{"compound": "TaRu3Al2", "space_group": "P4/mmm", "system": "(110) surface, 4.3 Å film", "method": "rVV10", "DOS near EF (about ±0.2 eV) [states/eV per atom]": 1.255}
{"compound": "Ca2Ru3O8", "space_group": "C2/m", "system": "(110) surface, 14.9 Å film", "method": "PBEsol", "remark": "doubtful", "γ_surf [J/m2]": 1.04}
{"compound": "InKS", "space_group": "Cmcm", "method": "r2SCAN", "calculated E_gap [eV]": 0.00}
{"compound": "SnCd2HgSe4", "space_group": "I-4", "method": "PBEsol", "SnHg3Se4–SnCd3Se4 mixing energy (I-42m endmembers as reference) [meV atom⁻¹]": 2.078, "hole effective mass (harmonic mean over directions) [m_e]": 0.668}
{"compound": "Ba2Bi", "space_group": "I4/mmm", "method": "PBEsol", "DOS near EF (about ±0.2 eV) [states/eV per atom]": 0.669}
{"compound": "CaSe6Sn4", "space_group": "Cmm2", "method": "HSE06", "calculated E_gap [eV]": 0.00}
{"compound": "CuHfPd (110)", "space_group": "P4/mmm", "system": "9.5 Å film", "method": "HSE06", "DOS near EF (about ±0.2 eV) [states/eV per atom]": 0.402}
{"compound": "C4Ti2V3 (001)", "space_group": "C2/m", "system": "6.3 Å film", "method": "HSE06", "DOS near EF (about ±0.2 eV) [states/eV per atom]": 0.447}
{"compound": "B4CoFe6Mn", "space_group": "Cmm2", "system": "neutral Mn antisite on the B site (Mn_{B}) (next to 2 B, 2 Co, 4 Fe and 2 Mn), 36-atom cell", "method": "r2SCAN+rVV10", "remark": "doubtful", "DOS near EF (about ±0.4 eV) [states/eV per atom]": 0.517, "spin polarization near the Fermi level [%]": -30.66, "M_tot per cell [μ_B]": 50.68, "largest atomic spin magnetic moment [μ_B]": 2.699}
{"compound": "CoMn3", "space_group": "P4/mmm", "system": "substitutional Ni on the Co site (Ni_{Co}), 1 in 8", "method": "PBEsol", "remark": "doubtful", "DOS near EF (about ±0.4 eV) [states/eV per atom]": 1.081, "spin polarization near the Fermi level [%]": 46.26, "M_tot per cell [μ_B]": 46.29, "largest atomic spin magnetic moment [μ_B]": 2.473}
{"compound": "Al2As4GaIn2Sb", "space_group": "Imm2", "method": "r2SCAN", "formation energy from the elements [eV atom⁻¹]": -0.43}
{"compound": "Bi2Fe", "space_group": "I4/mcm", "method": "PET-OMat-S (machine-learned potential)", "bulk modulus B0 [GPa]": 69}
{"compound": "NiO8Re2", "space_group": "P-3m1", "system": "sheet, 1 layer", "method": "HISS", "calculated E_gap [eV]": 5.99}
{"compound": "PrZnSbO", "space_group": "P4/nmm", "system": "(101) surface, 3.7 Å film", "method": "PBEsol+SOC", "work function [eV]": 3.43}
{"compound": "BeHg3Te6Zn2", "space_group": "Cm", "system": "neutral Zn monovacancy (V_{Zn}) (site 1 of 2), 36-atom cell", "method": "r2SCAN-L", "calculated largest eigenvalue gap in the neighborhood of the Fermi level [eV]": 0.624, "calculated HOMO-LUMO energy gap ΔEHL [eV]": 0.000}
{"compound": "ThOsSi3", "space_group": "I4mm", "system": "neutral Si vacancy (5-fold site), 25-atom cell", "method": "r2SCAN", "average nearest-neighbor outward relaxation at the defect site [angstrom]": 0.166, "maximum host-atom displacement [angstrom]": 0.253}
{"compound": "Zr3Nb3C2N4", "space_group": "P4mm", "system": "neutral Nb vacancy (site 2 of 3), 48-atom cell", "method": "PBEsol", "DOS near EF (about ±0.4 eV) [states/eV per atom]": 0.306}
{"compound": "MnFe2Si", "space_group": "Fm-3m", "method": "LDA", "DOS near EF (about ±0.4 eV) [states/eV per atom]": 0.876, "spin polarization near the Fermi level [%]": 79.59, "largest atomic spin magnetic moment [μ_B]": 2.257}
{"compound": "Ta13Cr3", "space_group": "Amm2", "system": "neutral Cr vacancy (14-fold site), 32-atom cell, Ta-rich", "method": "r2SCAN+SOC", "remark": "doubtful: it includes the strain energy of another functional's geometry", "defect formation energy [eV]": 3.11}
{"compound": "LaPd2Sb2Zr (10-10)", "space_group": "P-3m1", "system": "7.9 Å film", "method": "r2SCAN+SOC", "γ_surf [J/m2]": 1.16}
{"compound": "CoGeLiZr", "space_group": "F-43m", "system": "neutral Co antisite on the Li site (Co_{Li}), 32-atom cell, from the pure elements", "method": "PBEsol", "defect formation energy [eV]": 0.91}
{"compound": "Cd3SeTe2", "space_group": "P-4m2", "system": "I substituting for Te (site 2 of 3), 1 in 8", "method": "PBEsol", "ΔE_sub [eV]": 0.60}
{"compound": "Y4RhNi3", "space_group": "Pmm2", "system": "Fe substituting for Ni (site 1 of 3), 1 in 12", "method": "HSE12", "DOS near EF (about ±0.4 eV) [states/eV per atom]": 0.489, "spin polarization near the Fermi level [%]": -1.47, "M_tot per cell [μ_B]": 2.218, "largest atomic spin magnetic moment [μ_B]": 3.122}
{"compound": "Ag2AsS4Tl (001)", "space_group": "I222", "system": "12.1 Å film", "method": "LDA", "γ_surf [J/m2]": 0.28}
{"compound": "α-HGaO2", "space_group": "Pnma", "method": "HSE06", "calculated E_gap [eV]": 5.45, "measured": "HGaO2 (Pnma): band gap = 4.9 eV (nanostructure, UV-vis absorption)"}
{"compound": "SrGe2I6", "space_group": "C2/m", "system": "sheet, 1 layer", "method": "HSE06", "calculated E_gap [eV]": 3.09}
{"compound": "Ti4Pt4Ge3Si", "space_group": "R3m", "system": "neutral Ge vacancy (site 3 of 3), 36-atom cell, from the pure elements", "method": "r2SCAN", "defect formation energy [eV]": 4.16}
{"compound": "La2CrAl3", "space_group": "P63/mmc", "system": "W substituting for Cr, 1 in 6", "method": "SevenNet-l3i5 (machine-learned potential)", "ΔE_sub [eV]": 0.22}
{"compound": "BaIrSbO6", "space_group": "P312", "system": "(11-20) surface, 5.3 Å film", "method": "PBEsol", "calculated min. direct gap [eV]": 0.791}
{"compound": "ordered Zr0.4Ti0.6N (010)", "space_group": "Immm", "system": "8.8 Å film", "method": "r2SCAN", "DOS near EF (about ±0.2 eV) [states/eV per atom]": 0.495}
{"compound": "Sr8AsP5", "space_group": "I-4", "system": "neutral Sr vacancy (site 2 of 2), 28-atom cell, from the pure elements", "method": "r2SCAN", "defect formation energy [eV]": 4.29}
{"compound": "ordered NbW0.5Mo0.5", "space_group": "Fm-3m", "method": "PBEsol", "remark": "without LO-TO splitting", "maximum zone-center phonon frequency (no LO-TO splitting) [1/cm]": 250}